Simulation summary

crystal	symmetry	case	theory	remark	result	measured
NiCl2	Fm-3m	-	LDA (VWN)	-	mean Fermi velocity 1.748 10⁵ m/s; largest spin moment on one atom 1.368 μB	NiCl2 (R-3m): ordered moment = 2.11 μB (for Ni)
TlInNP	R3m, No. 160	at 3 gigapascals	r2SCAN+SOC	doubtful	mean Fermi velocity 3.435 10⁵ m/s	-
hcp Ir	P63/mmc	at 15 GPa	WC	doubtful	mean Fermi velocity 5.576 10⁵ m/s	-
TaZrN2	P-6m2	-	LAK	doubtful	mean Fermi velocity 4.416 10⁵ m/s	-
B2 IrAl	Pm3̄m, No. 221	-	PBE	-	mean Fermi velocity 3.784 10⁵ m/s	-
Co-Ir compound Co₂Ir	I4/mmm, No. 139	at the lattice parameters of Co₂Cu	PBE	-	mean Fermi velocity 3.374 10⁵ m/s; spin polarisation near the Fermi level -3.16 %; largest spin moment on one atom 1.271 μB; Drude plasma energy (mean over directions) 6.878 eV; Drude plasma energy (in the basal plane) 7.067 eV; Drude plasma energy (along c) 6.482 eV	-
L12 Fe3Ni	Pm-3m	-1.2% biaxial strain in the (111) plane	PBEsol	doubtful	mean Fermi velocity 2.424 10⁵ m/s; energy relative to the unstrained cell 4.410 meV/atom	-
PtCu	P4/mmm	-	PBEsol	-	mean Fermi velocity 4.167 10⁵ m/s; energy relative to the Amm2 structure -193.8 meV/atom	-
Ti₂SiGe	P6̄m2, No. 187	under biaxial strain of +2% in the (112̄0) plane	LDA	-	mean Fermi velocity 2.689 10⁵ m/s; energy relative to the unstrained cell 5.311 meV/atom; mean in-plane stress, positive in tension 2.863 GPa	-
Sb	Pm3̄m, No. 221	-	PBEsol	-	mean Fermi velocity 16.20 10⁵ m/s; shear modulus (Hill average) 23.84 GPa; Young's modulus (Hill average) 63.63 GPa; elastic constant C11 157.5 GPa; elastic constant C12 17.26 GPa; elastic constant C44 9.21 GPa	Sb (R-3m): Young's modulus = 77.759 GPa; Sb (trigonal, R-3m): shear modulus = 20 GPa
zirconium nitride ZrN	P6₃/mmc, No. 194	ε_[0001] = +0.5%, uniaxial	PBEsol	doubtful	mean Fermi velocity 4.752 10⁵ m/s	-
AuCu	Pm-3m	-	PBE	doubtful	mean Fermi velocity 10.14 10⁵ m/s	-
Ni₂NH	P4̄m2, No. 115	-	PBE	-	mean Fermi velocity 1.758 10⁵ m/s	-
TiS	P-6m2	+2% uniaxial strain along [0001]	PBEsol	-	mean Fermi velocity 2.446 10⁵ m/s; energy relative to the unstrained cell 4.936 meV/atom; uniaxial stress, positive in tension 5.609 GPa	-
tungsten vanadium silicide WVSi₂	Pmm2, No. 25	-	PBE	doubtful	mean Fermi velocity 3.389 10⁵ m/s	-
PdTeSe	P3m1, No. 156	+3% equibiaxial strain in (0001), other strain components zero	PBE+D3(BJ)	doubtful	mean Fermi velocity 5.634 10⁵ m/s	-